{"formula": "W2FeBa3O12", "sg": "C2/c, no. 15", "xc": "r2SCAN+U", "formation energy per atom [eV atom⁻¹]": -2.43}
{"formula": "Sc3Cu4Au", "sg": "P4/mmm", "xc": "r2SCAN", "formation energy per atom [eV atom⁻¹]": -0.38}
{"formula": "Fe2Ni11O14", "sg": "P-1, no. 2", "xc": "HSE06", "formation energy per atom [eV atom⁻¹]": -1.51}
{"formula": "BaAg2SiS4", "sg": "I-42m", "xc": "r2SCAN", "formation energy per atom [eV atom⁻¹]": -1.07}
{"formula": "tantalum oxide triiodide", "sg": "P63/mcm, no. 193", "xc": "r2SCAN+rVV10", "formation energy per atom [eV atom⁻¹]": -1.20}
{"formula": "Cu2ZrSi2", "sg": "I4/mmm, no. 139", "xc": "r2SCAN", "formation energy per atom [eV atom⁻¹]": -0.50}
{"formula": "Zn8Ni3Ca", "sg": "I41/amd, no. 141", "xc": "r2SCAN", "formation energy per atom [eV atom⁻¹]": -0.23}
{"formula": "Pd3PtGa4", "sg": "R3", "xc": "r2SCAN", "formation energy per atom [eV atom⁻¹]": -0.67}
{"formula": "cesium aluminum tungstate", "sg": "P-3m1, no. 164", "xc": "r2SCAN", "formation energy per atom [eV atom⁻¹]": -2.56}
{"formula": "Ba3SnSi3Se", "sg": "Pnma", "xc": "r2SCAN+rVV10", "formation energy per atom [eV atom⁻¹]": -0.95}
{"formula": "Ca5Si3", "sg": "P63/mcm, no. 193", "lab value": "Ca5Si3 (I4/mcm): formation enthalpy -442 kJ/mol (give or take 0.036, at 298 K, from vapour pressures by Knudsen effusion)", "xc": "r2SCAN", "formation energy per atom [eV atom⁻¹]": -0.44}
{"formula": "YNaB4C4", "sg": "I422, no. 97", "xc": "HSE06", "formation energy per atom [eV atom⁻¹]": -0.25}
{"formula": "Y2ZrO5", "sg": "Pnma", "xc": "r2SCAN", "formation energy per atom [eV atom⁻¹]": -3.81}
{"formula": "Zn3Pd9B", "sg": "P21/c, no. 14", "xc": "r2SCAN", "formation energy per atom [eV atom⁻¹]": -0.38}
{"formula": "Cs2Cu2TiSnO6", "sg": "P2/c", "xc": "r2SCAN+rVV10", "formation energy per atom [eV atom⁻¹]": -1.85}
{"formula": "fluorite cadmium difluoride", "lab value": "formation enthalpy -698.7 kJ/mol (298 K)", "xc": "r2SCAN+rVV10", "formation energy per atom [eV atom⁻¹]": -2.53}